DFT results

compound, symmetry, experimental value, method, mean plasma frequency [eV]
LiAcBi intermetallic, P6̄m2, -, "r2SCAN+rVV10, from the Fermi surface", 1.75
Zr3GaC, Cmcm, -, "r2SCAN, from the Fermi surface", 3.75
Y₄SiS₃, I4/mmm, -, "r2SCAN, from the Fermi surface", 4.47
NaNi₄As₃ (sodium nickel arsenide), P4/mmm, -, "r2SCAN, from the Fermi surface", 4.66
Ca₅Al₂Bi₆ intermetallic, Pbam, -, "r2SCAN+rVV10, from the Fermi surface", 1.73
α-manganese monoarsenide, P6₃/mmc, "plasma energy = 3.03 eV (polycrystal, optical measurement)", "r2SCAN, from the Fermi surface", 5.15
Rh₂Ge (rhodium germanide), Pnma, -, "r2SCAN, from the Fermi surface", 2.94
YPd₅Al₂ intermetallic, I4/mmm, -, "r2SCAN, from the Fermi surface", 4.09
Sc2Co3Si, P63/mmc, -, "r2SCAN, from the Fermi surface", 2.14
Li₂LaTa₂O₇ (lithium lanthanum tantalum oxide), I4/mmm, -, "r2SCAN, from the Fermi surface", 2.60
SrCu₅P₃ (strontium copper phosphide), Cmcm, -, "r2SCAN, from the Fermi surface", 3.43
ZrOsSi (zirconium osmium silicide), Pnma, -, "r2SCAN, from the Fermi surface", 0.94